[r2SCAN+rVV10] (02-21) Bi3B4Br5 surface in R3 (remark: perhaps lowered by a distortion): surface energy = 0.26 J/m²
[r2SCAN] ordered In1.0625Al0.9375O3 in P-1: volume = 10.0 Å³ per atom
[r2SCAN] Th3Co3Sb4 in I-43d, (211) surface: surface energy = 1.07 J/m²
[r2SCAN] (0 0 1) KMgBi surface in P4/nmm: ionization energy = 2.30 eV
[r2SCAN] CaCe3Co4Si4 in P4mm: density = 6.05 g/cm³, energy above competing phases = 34 meV/atom, cohesive energy = 4.88 eV/atom, states at Fermi level = 1.00 per eV per atom
[r2SCAN] PdAl2F8 in C2/m: formation energy = -3.15 eV per atom
[r2SCAN] MnFeH4 in P1: formation energy = -0.03 eV per atom
[r2SCAN] Rb2BaTi2O6 in I4/mmm: density = 4.71 g/cm³, energy above competing phases = 101 meV/atom, cohesive energy = 5.60 eV/atom
[r2SCAN, at 300 K with vibrations] Ta4BeSi3As4 in P-42m: volume at 300 K with vibrations by r2SCAN = 15.90 Å³ per atom
[r2SCAN] Mg4Al6O13 in I-43m: magnetic moment = 0.00 μB per atom
[r2SCAN] Er3Ru2GaGe2 in Cmc21: formation energy = -0.81 eV per atom
[r2SCAN] LaZrO3 in Pnma: largest atomic moment = 0.18 μB, magnetisation = 0.00 T, lead of parallel spins over the best other order = -27 meV per magnetic atom
[r2SCAN+rVV10] WSeS in Pnnm: formation energy = -0.77 eV per atom
[r2SCAN] CsHf2S4 in P2_1/m: magnetic moment = 0.00 μB per atom
[r2SCAN+rVV10, against HSE06's band edges] cinnabar (HgS) in P3121, interstitial H: defect's donor level, below the conduction-band bottom = 0.21 eV, defect's acceptor level, above the valence-band top = 2.00 eV, defect's deepest level, from the nearer band edge = 0.21 eV
[r2SCAN] NaSr2(SO4)2(OH) in P3_121: formation energy = -2.20 eV per atom
[r2SCAN+rVV10] NaInSe2 in R-3m: volume = 23.7 Å³ per atom; vs experiment: volume = 23.79 Å³/atom (diffraction)
[r2SCAN+rVV10] V2Mo2O11 in C2/m: density = 3.93 g/cm³, energy above competing phases = 32 meV/atom, cohesive energy = 5.80 eV/atom
[r2SCAN] Bi2MgO6 in Pbcn: magnetic moment = 0.00 μB per atom
[r2SCAN] MnNi2Pt3 in Cmmm, (130) surface: work function = 4.56 eV
[r2SCAN] Si39C41 in P-42m: bulk modulus = 230 GPa
[r2SCAN] cubic VC, interstitial hydrogen: binding energy of one added H atom = -1.79 eV, volume that one added H atom takes up = 3.4 Å³, change of the cell's net moment with one H atom added = 0.00 μB
[r2SCAN] CsCuThSe3 in Cmcm: density = 5.93 g/cm³, energy above competing phases = -93 meV/atom, cohesive energy = 4.59 eV/atom
[r2SCAN] (2 1 1) Hf3BN surface in Pnma: surface energy = 2.51 J/m²